First-principles data

Q: What does DFT (r2SCAN) give for Zr3C2N in P-3m1?
A: The computed band gap is 0.0 eV.

Task: estimate the r2SCANh result for barium hexatitanate in C2/m.
Answer: computed band gap 4.2 eV

Q: What does hybrid DFT (HSE06) give for yttrium calcium oxyborate in Cm?
A: The computed band gap is 6.2 eV.

Task: estimate the HSE06+D3 result for InBr2 in Pnna.
Answer: computed band gap 3.2 eV

Task: estimate the hybrid DFT (HSE06) result for LiMoS2 in P-1.
Answer: computed band gap 1.6 eV

Task: estimate the r2SCANh result for alpha-PbO2-type germanium dioxide.
Answer: computed band gap 3.9 eV
When GeO2 (rutile, P42/mnm) is measured, the band gap is 4.68 eV (10 K, optical absorption).

Task: estimate the DFT (r2SCAN) result for CaCu5-type LaCu5.
Answer: computed band gap 0.0 eV
Measurements on it find a band gap of 0 eV (Haucke compound, a metal, no gap).

Task: estimate the hybrid DFT (HSE06) result for RbLi6NbO6 in R-3m.
Answer: computed band gap 5.4 eV